Compound; Space group; System; Theory; Remark; Result; measured
monoclinic Ga3In2AlN6; C2/m, no. 12; -; DFT-PBE; -; "hole effective mass mh* harmonically averaged over directions 0.599 mₑ; max. Γ phonon freq. (computed cell) 612.8 1/cm"; -
rhombohedral ordered In0.5Al0.5As0.5Sb0.5; R3m, no. 160; neutral Sb_As, cell size N_atoms = 28; DFT-PBE; -; theoretical energy of the lowest unoccupied state relative to the highest occupied state 0.083 eV; -
cubic ordered Al0.25Ga0.75N; P-43m, no. 215; Mg_Al, sublattice concentration 1/4; DFT-r2SCAN; -; "cell length a 4.491 Å; avg. dopant–NN distance (4 neighbors) 2.038 Å; per-atom volume change ΔV/V0 1.335 %"; -
In; -; film, in (110) orientation,, ~15 Å thick, outermost In replaced by Al; DFT-PBE; -; theoretical bandgap energy 0.00 eV; -
Ta3CrSe8; -; sheet; DFT-r2SCAN; doubtful: it includes the strain energy of another functional's geometry; ΔEf -0.80 eV per atom; -
TiTaC2; P2/m; -; DFT-r2SCAN; -; DOS near EF (about ±0.4 eV) 0.272 states/eV per atom; -
monoclinic Mo4Nb3; C2/m, no. 12; (1 0 0) face, 10.1 Å thick layer; DFT-r2SCAN; doubtful: it includes the strain energy of another functional's geometry; surface energy γ 3.31 J/m²; -
hexagonal BN; P-6m2, no. 187; 2D slab, 3 monolayers; HSE06@PBE; -; theoretical direct gap Eg,dir 5.934 eV; BN (hexagonal (h-BN), P63/mmc): smallest direct gap = 6.4 eV (film, 300 K, photocurrent spectroscopy)
monoclinic ordered Sn0.25Si0.75; C2/m, no. 12; (1 1 0) face, 11.6 Å thick hydrogen-passivated film; DFT-r2SCAN; -; EA 3.57 eV; -
monoclinic ordered GeS0.5Te0.25Se0.25; Pm, no. 6; neutral Ge_Se, 32-site supercell, all Δμ = 0 relative to the elemental phases; rVV10; -; formation enthalpy 2.08 eV; -
trigonal ordered Sn0.5Si0.5C; P3m1, no. 156; (11-20) face, 5.0 Å thick layer; DFT-PBE; -; WF 4.81 eV; -
monoclinic ordered W0.75Mo0.25Si2; P2/m, no. 10; neutral V_Si (site 1 of 4), cell size N_atoms = 24; DFT-PBEsol; -; "average outward displacement of the defect's nearest neighbors -0.028 Å; max. displacement of host atoms 0.132 Å"; -